Simulation summary

Compound, Space group, System, Theory, Remark, Result, expt.
SSeTi, -, 2D sheet, r²SCAN, -, density of states within about 0.2 eV of the Fermi level 0.124 states/eV per atom, -
2H-indium arsenide, -, "(0001) biaxial strain, ε = -3%", revPBE, without LO-TO splitting, highest zone-center phonon frequency 212 cm⁻¹, "InAs (P63mc): highest zone-centre phonon 217.2 cm⁻¹ (nanostructure, 78 K, Raman scattering)"
beta-quartz germanium dioxide, -, -, LDA, doubtful: it includes the strain energy of another functional's geometry, formation energy -1.75 eV per atom, GeO2 (phase not stated): formation enthalpy -580 kJ/mol (298 K)
Cu₂HgS₄Si, #82, -, GGA-PBE, -, calculated smallest direct gap 0.646 eV, -
Cr4PtNi3Zn4, Amm2, -, GGA-PBE, -, net magnetic moment 0.00 μB per atom, -
GaN₂Sc, #156, "(112̄0) biaxial strain, ε = +3%", GGA-PBEsol, without LO-TO splitting, highest zone-center phonon frequency 596 cm⁻¹, -
NbO (niobium monoxide), #221, -, r2SCAN+rVV10, -, volume 12.4 Å³ per atom, volume 12.44 Å³/atom (diffraction)
C14 Ru₂Y, -, -, r²SCAN, -, volume 17.7 Å³ per atom, -
MoTe₂ (molybdenum ditelluride), -, "2D sheet, uniaxial Δa/a_0 = +4.8% at fixed transverse dimensions, with a the shortest lattice vector", Stillinger-Weber (force field), -, "energy relative to the unstrained cell 21.22 meV/atom; uniaxial stress, positive in tension 3.707 N/m", -
chalcopyrite MgSiAs2, I-42d, -, GGA-PBEsol, -, volume 23.4 Å³ per atom, -
NaLaHfTiO6, F-43m, -, PBE0, -, calculated band gap 4.69 eV, -
Ba₂O₆SnTi, #225, "(001) biaxial strain, ε = +2%", PBE0, -, calculated smallest direct gap 4.708 eV, -